Computed values

CoNi<sub>2</sub>In<sub>4</sub> (R-3m) was studied in MACE-MPA-0 (machine-learned potential), where its bulk elastic modulus equals 72 GPa.
VMnGaC (P63mc) was studied in PBEsol+DMFT, where its computed band gap equals 0.00 eV.
C3H12GaN (R3m) (at 4 GPa) was studied in HSE06+D3, where its computed direct band gap equals 6.953 eV and its hole eff. mass (directional harmonic avg.) equals 1.391 m_e.
MgLaPt<sub>2</sub>Al<sub>2</sub> (P-3m1) was studied in PBEsol, where its V/N equals 19.3 Å^3/atom.
Within r²SCAN, RaBi<sub>2</sub>O<sub>6</sub> (P-31m) is found to have a hole eff. mass (directional harmonic avg.) of 1.847 m_e, a polycrystalline shear modulus in the Voigt-Reuss-Hill approximation of 30.60 GPa, a Hill Young's modulus E<sub>H</sub> of 80.75 GPa, an elastic modulus C<sub>11</sub> of 153.4 GPa and an elastic modulus C<sub>12</sub> of 82.67 GPa.
C<sub>4</sub>H<sub>5</sub>IN<sub>2</sub>O (P-1) (at p = 4 GPa) was studied in PET-MAD-S 1.6+D3(BJ) (machine-learned potential), where its V/N equals 9.6 Å^3/atom. When C4H5IN2O (P-1) at ambient pressure is measured, the volume is 12.42 Å³/atom (296 K, diffraction).
SrZrSe<sub>3</sub> (Pnma) (+1% strain applied along the [001] axis) was studied in HSE12s, where its computed band gap equals 0.86 eV.
Ca<sub>2</sub>Au<sub>4</sub>Zn<sub>3</sub>Ga (P-4m2) (-3% strain applied along the [110] axis) was studied in r²SCAN, where its V/N equals 19.8 Å^3/atom.
C6H3F3 (C2/c) (at 6 GPa) was studied in r2SCAN+D3(BJ) (remark: without LO-TO splitting), where its highest Γ-point phonon frequency equals 3317 cm⁻¹.
chalcopyrite CuGaTe<sub>2</sub> (+3% strain along the [100] axis, no transverse cell relaxation) was studied in LDA (remark: doubtful: the gap is so narrow that the bands may be inverted), where its hole eff. mass (directional harmonic avg.) equals 0.070 m_e. In the lab, CuGaTe2 (I-42d) shows a hole mass of 0.65 m_e (powder, doped, 300 K, density-of-states mass from measured Seebeck and Hall data).
CaAl<sub>2</sub>As<sub>2</sub> (R-3m) was studied in PET-OMat-S (machine-learned potential), where its polycrystalline shear modulus in the Voigt-Reuss-Hill approximation equals 39.73 GPa, its Hill Young's modulus E<sub>H</sub> equals 96.76 GPa, its elastic modulus C<sub>11</sub> equals 120.0 GPa, its elastic modulus C<sub>12</sub> equals 25.45 GPa, its elastic modulus C<sub>13</sub> equals 30.11 GPa and its elastic modulus C<sub>33</sub> equals 103.4 GPa.
La5SbBi4 (I4/m) (+2% uniaxial strain along [001]) was studied in PET-MAD-S 1.6 (machine-learned potential), where its V/N equals 37.1 Å^3/atom.
CsKNaYCl6 (F-43m) was studied in PET-OMAD-S (machine-learned potential), where its V/N equals 29.8 Å^3/atom.
HfAuZn<sub>4</sub> (P6/mmm) was studied in r²SCAN, where its ΔE<sub>f</sub> equals -0.24 eV per atom.
ZnIn<sub>2</sub>SnO<sub>6</sub> (R3) was studied in DD-r2SCANH, where its computed direct band gap equals 3.759 eV and its median of the energy distribution of optical transitions equals 10.99 eV.
Ru<sub>3</sub>NiSi<sub>4</sub> (R3) was studied in vdW-DF2, where its computed band gap equals 0.00 eV.
Pb<sub>4</sub>HgSeTe<sub>4</sub> (I4mm) was studied in HSE06, where its V/N equals 32.8 Å^3/atom.
Zr2Ta2NbCo (C2/m) was studied in HSE06, where its computed band gap equals 0.00 eV.
LaNiO3 (Imma) was studied in PBEsol, where its V/N equals 10.9 Å^3/atom. When LaNiO3 (R-3c) is measured, the volume is 11.25 Å³/atom (diffraction).
Sb<sub>2</sub>AlNAs<sub>2</sub> (P-3m1) was studied in PET-OMAD-S (machine-learned potential), where its V/N equals 18.7 Å^3/atom.
GeTiO<sub>3</sub> (P4mm) (at p = 12 GPa) was studied in HSEsol, where its computed direct band gap equals 3.534 eV and its hole eff. mass (directional harmonic avg.) equals 0.512 m_e.
MgCd2Te3 (C2) (+4.5% shear strain between [100] and [010]) was studied in LDA, where its computed direct band gap equals 0.600 eV.
Within PET-OMAD-S (machine-learned potential), Pb<sub>3</sub>CdSnTe<sub>5</sub> (R3m) is found to have a bulk elastic modulus of 42 GPa.
Within r2SCAN+rVV10, NbSnS3Se (P3m1) (on the lattice of NbPtS3Se) is found to have a mean NN distance of 2.520 Å and a mean Sn-site bond distance (CN = 6) of 2.520 Å.
Within MS1, Pb3SnSe2Te2 (P4/mmm) (-1.5% uniaxial strain along [110]) is found to have a computed band gap of 0.00 eV.
Within r²SCAN, Cd3Hg2ZnTe6 (Cm) (+3% biaxial strain in the (001) plane) is found to have an E<sub>strain</sub> of 12.78 meV per atom and an average in-plane stress (σ<sub>xx</sub> + σ<sub>yy</sub>)/2 (tensile > 0) of 2.026 GPa.
Cu<sub>2</sub>BiScSe<sub>4</sub> (Amm2) was studied in PET-OMat-S+D3(BJ) (machine-learned potential), where its V/N equals 24.3 Å^3/atom.
Within HSE06, Hf5MnCo4 (P4/mmm) is found to have a computed band gap of 0.00 eV.
RhCo2Ni9 (P4/mmm) was studied in MACE-MPA-0 (machine-learned potential), where its softest optical mode frequency at q = 0 (negative if unstable) equals 104.7 cm⁻¹.
NbVB2 (Amm2) was studied in r²SCAN, where its electronic density of states near the Fermi level (within about 0.4 eV) equals 0.281 states/eV per atom.
stannite-type Cu<sub>2</sub>ZnGeSe<sub>4</sub> was studied in OFR2, where its V/N equals 21.4 Å^3/atom. When it is measured, the volume is 21.73 Å³/atom (diffraction).
Within LDA, Cd6Se4TeS (C222) is found to have a ΔE<sub>f</sub> of -0.47 eV per atom.